Computed values

DFT (PBEsol) predicts that MgRhSb in F-43m has a K0 of 108 GPa.
r2SCAN+rVV10 gives Sb2Se in P-3m1 a magnetic moment per atom of 0.0 Bohr magnetons per atom.
DFT (PBEsol) predicts that Ir3Sn7 in Im-3m has a mean atomic volume of 21 Å³/atom. In experiments on it, the volume is 20.45 Å³/atom (diffraction).
r2SCAN meta-GGA predicts that VMn2NiAs2 in Pmc21 has a magnetic moment per atom of 0.0 Bohr magnetons per atom.